DFT results

At the MACE-MPA-0 (machine-learned potential) level, LaLuCu₂O₂Se₂ [P4mm, No. 99] (biaxially strained by -1% in the (100) plane) shows a volume of 17.2 Å³/atom.
At the MACE-MPA-0 (machine-learned potential) level, CsKIn2Cl6 [R3] shows a volume of 33.9 Å³/atom.
According to r2SCAN, Sr₃VPO₈ [R3m, No. 160] (at a pressure of 5 GPa) has a volume of 12.8 Å³/atom.
According to r2SCAN, SnMoSe4 [Cm] (remark: doubtful: it includes the strain energy of another functional's geometry) has a formation energy of -0.30 eV/atom.
According to HSE06, WTlOI₂Br₂ [C2/m, No. 12] has a density of states within about 0.4 eV of the Fermi level of 0.356 states/eV per atom.
According to r2SCAN, Sr₂YInAg₂Se₆ [Cm, No. 8] (remark: doubtful: this method may have relaxed the cell to another structure than the given one) has a hole mass (harmonic mean over directions) of 0.369 m_e.
According to r²SCAN+D3(BJ), Ti3S2Se4 [P3m1] has a formation energy of -1.40 eV/atom.
At the r2SCAN level, Ga₆As₅Sb [P-4m2, No. 115] (remark: without LO-TO splitting) shows a highest zone-center phonon frequency of 276 cm-1.
At the PET-OMAD-S (machine-learned potential) level, TaVNbRu [Imma] shows a bulk modulus of 207 GPa.
At the PBEsol level, Sc3PdGa2 [P4/mmm] shows a resistivity times mean free path, ρλ (in the basal plane) of 18.34 10⁻¹⁶ Ω m², a resistivity times mean free path, ρλ (along c) of 23.53 10⁻¹⁶ Ω m², a Poisson's ratio (Hill average) of 0.321, a longitudinal speed of sound in a polycrystal of 5.032 km/s, a transverse speed of sound in a polycrystal of 2.586 km/s and an elastic Debye temperature of 329.5 K.
According to r2SCAN, MoPd2Ir [Cmcm] has a calculated band gap of 0.00 eV.
According to PBEsol, ReInAl2 [I4/mmm] has a volume of 16.0 Å³/atom.
According to PBEsol, lanthanum scandate (LaScO₃) [P-6m2, No. 187] has a calculated smallest direct gap of 1.932 eV. In experiments on LaScO3 (Pnma), the band gap is 6.0 eV (onset of optical conductivity).
At the PBEsol level, Nb₆Al₂InC₃ [Cm, No. 8] shows a density of states within about 0.4 eV of the Fermi level of 0.364 states/eV per atom, a shear modulus (Hill average) of 117.7 GPa, a Young's modulus (Hill average) of 289.9 GPa, a highest zone-centre vibration of the computed cell of 659.4 cm⁻¹, an energy of mixing from Nb2InC and Nb2AlC in the R3m structure of 8.880 meV/atom and a Poisson's ratio (Hill average) of 0.232.
According to MVS, PdCu₄Sn [F-43m, No. 216] has a density of states within about 0.2 eV of the Fermi level of 0.477 states/eV per atom.
According to HSE06, ZnCoB [P4/nmm, No. 129] (remark: doubtful: it includes the strain energy of another functional's geometry) has a formation energy of 0.12 eV/atom.
At the HISS level, ZrTi₃S₈ [R-3m, No. 166] shows a calculated band gap of 0.77 eV.
At the r2SCAN level, MgTiPtZn [F-43m, No. 216] shows a density of states within about 0.2 eV of the Fermi level of 0.460 states/eV per atom, a mean Fermi velocity of 3.074 10⁵ m/s, a Drude plasma energy (mean over directions) of 2.613 eV and a resistivity times mean free path, ρλ (mean over directions) of 20.09 10⁻¹⁶ Ω m².
At the HSE03+SOC level, Sc₂Si [Cmcm, No. 63] shows a density of states within about 0.2 eV of the Fermi level of 0.372 states/eV per atom.
According to r2SCAN, Cs₂RbKH₄ [P4/mmm, No. 123] (remark: doubtful: the cell and its end members may not have kept one structure) has an energy of mixing from Rb3KH4 and Cs3KH4 in the Pm-3m structure of 7.979 meV/atom.
According to PBEsol, Zr₃C₂ [R3m, No. 160] has a bulk modulus of 146 GPa.
According to vdW-DF2, MgCdGe₂As₄ [I-4, No. 82] has a volume of 28.2 Å³/atom.
According to LDA, SnPbSeTe [P4/nmm] has a formation energy of -0.37 eV/atom.
According to HSE06, Ca2Au3Si [R-3m] has a lowest optical phonon at the zone centre (negative if imaginary) of 30.57 cm⁻¹.